DFT results

Compound	Symmetry	System	experimental value	Functional	Remark	Result
diamond cubic Si	-	-	shear modulus 63.7 GPa (300 K), Young's modulus 160 GPa (roughly), C11 165.6 GPa (300 K), C12 63.9 GPa (diamond cubic, single crystal, 300 K, picosecond acoustics phonon imaging), C44 79.56 GPa (cubic, single crystal), Poisson's ratio 0.28 (diamond cubic, 300 K, (100) orientation)	r²SCAN	-	Hill shear modulus 68.22 GPa; Young's modulus (Voigt–Reuss–Hill average) 165.6 GPa; c11 167.1 GPa; c12 61.17 GPa; c44 80.82 GPa; VRH Poisson's ratio 0.214
rock-salt ZrN	Fm-3m, cubic	(001)-oriented surface, 4.6 Å thin film	-	WC	-	density of states within about 0.2 eV of the Fermi energy 0.468 states/eV per atom
NiAs-type SnCu	P6_3/mmc, hexagonal	neutral tin monovacancy, in the copper-rich limit, using a cell of 32 atoms	-	r²SCAN	doubtful	ΔE_f 1.60 eV
SnSe2	-	nanosheet	-	PBE+D3	-	electron affinity (EA) 5.31 eV